According to OFR2, Cu3Se2 (R32) (pressurized to 4 GPa) has a density of states within about 0.2 eV of the Fermi energy of 0.845 states/eV per atom.
According to SevenNet-l3i5 (machine-learned potential), Li3AcAs2 (P-3m1) (remark: without LO-TO splitting) has a top zone-centre optical mode of 316 cm^-1.
At the DFT (r2SCAN) level, TiMnIr (Imma) (keeping the ZrMnIr lattice) shows a net magnetization of 0.11 Bohr magnetons per atom.
At the SCAN+rVV10 level, NaSrSb (P63/mmc) shows a V/N of 31.3 Å³ per atom.
According to DFT (PBEsol), Mg4La2PtCd (Amm2) has a lowest zone-center optical phonon frequency (negative if imaginary) of 60.13 cm^-1.
At the DFT (r2SCAN) level, L10 FePd (P4/mmm) (parallel magnetic moments) shows a net magnetization of 1.75 Bohr magnetons per atom. Measurements on FePd (disordered fcc, Fm-3m) find a saturation moment per atom of 1.5 μB (298 K, atomically disordered).
At the DFT (r2SCAN) level, Cs2KAg3O6 (C2/m) shows a V/N of 18.5 Å³ per atom.
At the MACE-MPA-0 (machine-learned potential) level, VTiAs2 (Pmc21) shows a V/N of 16.2 Å³ per atom.
At the HSE12 level, RuAl2 (Fddd) (+2% biaxial strain in the (001) plane, other dimensions held) shows a calculated energy gap of 0.85 eV. As measured, unstrained RuAl2 (Fddd) has a band gap of 0.3 eV (polycrystal, 95% dense, Arrhenius fit of resistivity above 500 K).
According to TASK, Al7P6Sb (Cm) (pressurized to 0.5 GPa) (remark: doubtful) has a conduction-band effective mass of 0.32 m_0.
According to DFT (PBEsol), CrBi4Te7 (C2/m) (under biaxial strain of -1.6% in the (010) plane) has a d_max from Te to its first coordination shell of 3.309 Å and a strain perpendicular to the (010) plane of 1.497 %.
According to PET-OMat-S (machine-learned potential), K2In2S3Te (C2) (+1% biaxial strain in the (010) plane) has a V/N of 33.9 Å³ per atom.
At the PET-MAD-S 1.6 (machine-learned potential) level, ScAu2Zn (Fm-3m) shows a v_L (polycrystal) of 3.386 km s⁻¹, a v_t (polycrystal) of 1.415 km s⁻¹ and a Θ_D (elastic) of 184.2 K.
At the DFT-LDA level, C3H5N3O8 (Cmc21) (pressurized to 8 GPa) shows a V/N of 7.6 Å³ per atom. Experimentally, C3H5N3O8 (Cmc21) at ambient pressure has a volume of 10.48 Å³/atom (293 K, diffraction).
At the hybrid DFT (HSE06) level, ZrNbFe2P2 (Pmn21) (applied [001]–[010] shear of +4.5%) (remark: doubtful: the average over energy may be far from the value at the Fermi level itself, and can even change the other way) shows a density of states within about 0.4 eV of the Fermi energy of 0.383 states/eV per atom.
According to r2SCAN+D3(BJ), C20H18 (C2) (pressurized to 3 GPa) has a V/N of 7.4 Å³ per atom. Experiment gives C20H18 (C2) at ambient pressure a volume of 9.16 Å³/atom (130 K, diffraction).
According to DFT (PBEsol), Cs2NaZnF6 (Fm-3m) (-0.5% biaxial strain in the (111) plane) (remark: doubtful: the average over energy may be far from the value at the Fermi level itself, and can even change the other way) has a density of states within about 0.2 eV of the Fermi energy of 0.951 states/eV per atom.
At the DFT (r2SCAN) level, Co3Cu2 (R-3m) shows a V/N of 11.0 Å³ per atom.
According to r2SCAN+D3(BJ), Hf2Zr3Se4Te6 (Cm) (-4.5% strain along the [100] axis, no transverse cell relaxation) has an average nearest-neighbour interatomic distance of 2.727 Å, a minimum first-shell coordination distance d_min of Hf of 2.647 Å and a d_max from Hf to its first coordination shell of 2.887 Å.
According to hybrid DFT (HSE06), TaNb3C2N2 (P3m1) has a density of states within about 0.2 eV of the Fermi energy of 0.391 states/eV per atom.
According to hybrid DFT (HSE06), Ca2MgO3 (P-3m1) has a conduction-band effective mass of 0.65 m_0.
At the DFT (r2SCAN) level, BaTeWO6 (P3) (remark: doubtful: two programs disagree under PBEsol) shows a conduction-band effective mass of 1.39 m_0.
At the DFT-LDA level, CdGeO3 (R-3c) (pressurized to 5 GPa) shows a hole effective mass (harmonic mean over directions) of 1.886 m_0.
At the r2SCAN+D3(BJ) level, SnCl3Br (Pmn21) (pressurized to 0.5 GPa) shows a conduction-band effective mass of 0.75 m_0.
According to hybrid DFT (HSE06), Zn2VSe4 (I-4) (under biaxial strain of -1.2% in the (001) plane) has a net magnetization of 0.14 Bohr magnetons per atom.
According to DFT (r2SCAN), Mg4TiSnO8 (P-1) (-0.5% biaxial strain in the (001) plane) (remark: doubtful) has a hole effective mass (harmonic mean over directions) of 2.156 m_0.
According to DFT (r2SCAN), CuNiSbS3 (P212121) (under biaxial strain of -0.5% in the (001) plane) has a conduction-band effective mass of 0.57 m_0.
According to HLE17, a 2D form of InI3 has an EA of 5.68 eV.
At the DFT (r2SCAN) level, MgCu2HfSe4 (I-4) shows a mass density of 5.638 g/cm^3, an average nearest-neighbour interatomic distance of 2.463 Å, a lattice parameter a of 5.724 Å, a lattice constant c of 11.61 Å and an avg. NN distance at the Hf site (4 neighbors) of 2.525 Å.
According to PET-OMat-S (machine-learned potential), Ba2PdCu3Ga4 (P-4m2) (remark: doubtful: it relaxed to a cell whose proportions differ from the given one's by over 8%) has a V/N of 21.3 Å³ per atom.
At the optB86b-vdW level, Sc2InTe (R3m) shows a density of states within about 0.2 eV of the Fermi energy of 0.840 states/eV per atom and an average v_F of 2.533 10⁵ m/s.
At the DFT (PBEsol) level, SrNi3B (Imma) shows a V/N of 14.4 Å³ per atom.